DFT results

TiW5Sb2 (space group P-4m2)
functional: optB86b-vdW
formation energy: 0.25 eV/atom

CsKZrF6 (space group P312)
functional: PET-MAD-S 1.6 (machine-learned potential)
formation energy: -3.68 eV/atom

Ca3Y2ScPt6 (space group C2)
functional: SevenNet-l3i5 (machine-learned potential)
formation energy: -1.07 eV/atom

stannite-type Cu2CdGeTe4
functional: GGA-PBEsol
formation energy: -0.13 eV/atom

CsNaLiLaI6 (space group R3)
functional: r²SCAN
formation energy: -1.76 eV/atom

CaAu2Si (space group R-3m)
functional: HSE
formation energy: -0.39 eV/atom

Ti4CN3 (space group Amm2)
functional: SevenNet-l3i5 (machine-learned potential)
formation energy: -1.15 eV/atom

ZrNb2C (space group Cmmm)
functional: DFT-LDA
remark: doubtful: it includes the strain energy of another functional's geometry
formation energy: -0.38 eV/atom

NbNi (space group P4/nmm)
functional: MS-B86bl
formation energy: -0.15 eV/atom
expt.: Nb6.5Ni6.5 (alloy, R-3m): formation enthalpy -293.8 kJ/mol (calorimetry)

Ca4IrRh3Ag2 (space group Cm)
functional: r²SCAN
formation energy: -0.32 eV/atom

CuAl3As2Se2 (space group P-4m2)
functional: r²SCAN
formation energy: -0.68 eV/atom

HfPt2Ga (space group P6_3/mmc)
functional: HSE
formation energy: -1.19 eV/atom